Computed values

Formula & Symmetry & Case & Theory & Remark & Result & experiment \\
\hline
monoclinic GePb6C & Pm, No. 6 & - & DFT (PBEsol) & - & theoretical electronic band gap 0.00 eV & - \\
rhombohedral molybdenum(IV) sulfide & - & - & hybrid DFT (HSE06) & - & theoretical electronic band gap 1.33 eV & - \\
orthorhombic ordered Zr0.75Hf0.25O2 & Pmm2, No. 25 & under uniaxial strain of +2% in the [001] direction & RPBE & - & directionally averaged hole effective mass (harmonic mean) 1.299 m_e & - \\
trigonal ordered W0.5Mo0.5S1.25Se0.75 & P3m1, No. 156 & under biaxial strain of +3.6% in the (0001) plane, other dimensions fixed & GFN1-xTB (tight binding) & doubtful: it relaxed to a cell whose proportions differ from the given one's by over 8%; without LO-TO splitting & highest optical phonon frequency at Γ 412 cm^-1 & - \\
hexagonal indium(III) nitride & - & ε_biax = -0.75% in the (0001) plane & PET-OMAD-S (machine-learned potential) & without LO-TO splitting & highest optical phonon frequency at Γ 563 cm^-1 & InN (F-43m): highest zone-centre phonon 457 cm⁻¹ (film, Raman scattering) \\
BAl5N6 & P3m1 & - & DFT (PBEsol) & - & mass per unit volume 3.262 g cm⁻³; average nearest-neighbour interatomic distance 1.807 angstrom; unit cell dimension a 3.022 angstrom; lattice parameter c 14.79 angstrom; ⟨dNN⟩ (B site, 4-fold coordination) 1.745 angstrom & - \\
trigonal In5GaPAs5 & P3m1, No. 156 & - & DFT (PBEsol) & - & mean atomic volume 26.9 A^3/atom & - \\
GaAl2BN4 & P3m1 & - & hybrid DFT (HSE06) & - & theoretical electronic band gap 4.64 eV & - \\
LuInN2 & P4/mmm & - & PET-OMAD-S (machine-learned potential) & without LO-TO splitting & highest optical phonon frequency at Γ 493 cm^-1 & - \\
rhombohedral Pd3TeO6 & R3, No. 146 & - & LDA+U & - & mean density of states in a window of roughly ±0.2 eV centred on EF 0.419 states/eV per atom & - \\
trigonal ordered Mg0.25Zn0.75O & P3m1, No. 156 & ε_biax = +1% in the (11-20) plane & DFT (PBEsol) & - & mean atomic volume 12.0 A^3/atom & - \\
In2GaAlO6 & P-6m2 & at 8 GPa & DFT (r2SCAN) & - & directionally averaged hole effective mass (harmonic mean) 1.911 m_e & - \\